DFT results

According to PET-OMat-S (machine-learned potential), InSc₅N₆ (C2/m) (+1% biaxial strain parallel to (100), zero out-of-plane strain) has a total energy per atom referenced to zero strain of 3.309 meV/atom and a ⟨σ_∥⟩ (tension positive) of 4.425 GPa.

According to PBE, Cu₃Co₃V₂ (C2/m) has an average volume per atom of 11.6 Å³/atom.

At the LDA level, Sn₃CdS₂Se₂ (R-3m) ((0001) in-plane biaxial strain of -0.5%) shows a total energy per atom referenced to zero strain of 0.440 meV/atom and a ⟨σ_∥⟩ (tension positive) of -0.412 GPa.

At the PBEsol level, BaPbCl6 (R-3m) shows a lowest Γ-point phonon frequency excluding acoustic modes (imaginary reported as negative) of -48.23 1/cm.

According to LDA, ordered Ti₀.₈Zr₀.₂Se₂ (P-3m1) (in the unit cell of Hf₄ZrSe₁₀) (remark: doubtful) has a DOS near E_F (about ±0.4 eV) of 0.338 states/eV per atom.

At the PBEsol level, ordered Hg₀.₅Zn₀.₅Te (P-4m2) (remark: without LO-TO splitting) shows a maximum zone-center phonon frequency (no LO-TO splitting) of 173 1/cm.

At the LDA level, NiFe₇ (C2/m) ((001) in-plane biaxial strain of -1%) shows a DOS near E_F (about ±0.2 eV) of 1.213 states/eV per atom, a DOS spin polarization near E_F of 8.38 %, a largest atomic spin magnetic moment of 1.933 Bohr magnetons, a total energy per atom referenced to zero strain of 3.463 meV/atom and a ⟨σ_∥⟩ (tension positive) of -5.116 GPa.

At the PBE level, ordered KCl₀.₅I₀.₅ (R-3m) shows a calculated direct band gap of 4.053 eV.

At the PBE level, InV₄C₃ (P6₃/mmc) ((0001) in-plane biaxial strain of +1.5%) shows an ε_⊥ (normal to the (0001) plane) of -0.879 %.

According to r2SCAN+D3(BJ), trigonal Te (P3121) has an average volume per atom of 34.2 Å³/atom. Experiment gives it a volume of 33.94 Å³/atom (diffraction).

At the r2SCAN level, WV (Cmmm) ((001) in-plane biaxial strain of -1%) shows a calculated VBM–CBM gap of 0.00 eV.

According to PBEsol, AlIn₆N₅As₂ (R3m) has a DOS near E_F (about ±0.4 eV) of 0.171 states/eV per atom.

At the HSE06@PBE level, fluorite-type SrF₂ shows a calculated direct band gap of 9.207 eV.

At the r2SCAN level, Pt4GeSi3 (P21/m) (at 10 GPa) shows a DOS near E_F (about ±0.4 eV) of 0.145 states/eV per atom.

At the PBE level, HfPbO₃ (I4/m) shows a formation enthalpy of -2.53 eV atom⁻¹.

According to MEAM (force field), CSi₃ (R3m) (+2.4% biaxial strain parallel to (0001), zero out-of-plane strain) has a total energy per atom referenced to zero strain of 14.66 meV/atom and a ⟨σ_∥⟩ (tension positive) of 6.117 GPa.

At the PBEsol level, α-Ta₅Si₃ (I4/mcm) ((001) in-plane biaxial strain of +1.6%) shows an average volume per atom of 15.9 Å³/atom. In the lab, unstrained Ta5Si3 (I4/mcm) shows a volume of 15.76 Å³/atom (diffraction).

According to RPBE, c-BAs ((001) in-plane biaxial strain of -1.6%) has an average volume per atom of 14.1 Å³/atom. As measured, unstrained BAs (F-43m) has a volume of 13.63 Å³/atom (diffraction).

At the GFN1-xTB (tight binding) level, 1T-TiS₂ (remark: doubtful: it relaxed to a cell whose proportions differ from the given one's by over 8%) shows a lowest Γ-point phonon frequency excluding acoustic modes (imaginary reported as negative) of 224.1 1/cm.

According to GFN1-xTB (tight binding), CuC₆ (P6/mmm) has a DOS near E_F (about ±0.2 eV) of 0.216 states/eV per atom.

At the PBEsol level, AuLaGe (P6₃mc) (remark: doubtful) shows a DOS near E_F (about ±0.2 eV) of 0.190 states/eV per atom.

According to PBE, Zr₂ScKO₆ (Amm2) (remark: doubtful: it includes the strain energy of another functional's geometry) has a formation enthalpy of -3.11 eV atom⁻¹.

At the PBEsol level, ordered Pd₂Ge₀.₅Si₀.₅ (C2/m) ((001) in-plane biaxial strain of -1.2%) shows a largest Pd–ligand distance in the first coordination shell of 3.105 angstrom and an ε_⊥ (normal to the (001) plane) of 1.447 %.

At the optB88-vdW level, MoSnS₄ (P-6m2) shows a formation enthalpy of -0.50 eV atom⁻¹.